First-principles data

Compound	Space group	Case	experiment	Method	Remark	Result
CaCoOS	#36	Co_i^{×} defect, cell size N_atoms = 32	-	r2SCAN	-	largest shift of a host atom 0.255 Å
Mg-Ag-Ga compound MgAg3Ga3	#166	(10-11)-oriented surface, 12.6 Å thick film	-	HSEsol	doubtful	density of states within about 0.2 eV of the Fermi level 0.234 states/eV per atom
In2GaN3 (indium gallium nitride)	#164	-	-	HSE06	-	theoretical smallest direct gap 1.673 eV
Cu3Au-type VPt3	-	-	a = 3.87 Å (diffraction)	PBEsol	-	lattice constant a 3.870 Å; density 18.23 g/cm³; mean distance to the nearest neighbour 2.736 Å; shortest distance between two atoms 2.736 Å
Mg-La-Al compound MgLa12Al3	#123	Vac_La^{×} defect (site 4 of 5), vs. pure elements, 32 atoms/cell	-	r2SCAN-L	doubtful: it includes the strain energy of another functional's geometry	formation energy 1.22 eV
Ti3Rh3Pt3CuPd2	#2	-	-	r2SCAN+SOC	-	formation energy -0.75 eV per atom
LiEuPSe4	#40	-	-	r2SCAN	-	density of states within about 0.4 eV of the Fermi level 1.196 states/eV per atom; spin polarisation near the Fermi level 98.03 %; largest spin moment on one atom 6.893 μB
Fe-Pd-Ni compound Fe4PdNi7	#65	-	-	HSE06	doubtful: it includes the strain energy of another functional's geometry	energy of mixing from Fe5Ni7 and Pd5Ni7 in the Cmmm structure -14.23 meV/atom
β-Y2Si2O7	-	Cr_Si defect, 10% Cr doping	-	PBEsol+DMFT	-	largest lasting moment of a d shell in the paramagnet 1.983 μB; largest instantaneous moment of a d shell 2.317 μB
beta-V2O5	#11	Gd_V defect (9-fold site), 1 of 8 replaced	-	BEEF-vdW	doubtful: it includes the strain energy of another functional's geometry	substitution energy -0.35 eV
BaPbF6 (barium lead fluoride)	#148	-	BaPbF6 (R-3m): volume = 15.08 Å³/atom (diffraction)	HSE06	-	volume 15.5 Å³ per atom
SrSnGe (strontium tin germanide)	#156	In_Sn defect, 1 of 9 replaced	-	rev-vdW-DF2	-	theoretical gap between filled and empty levels 0.000 eV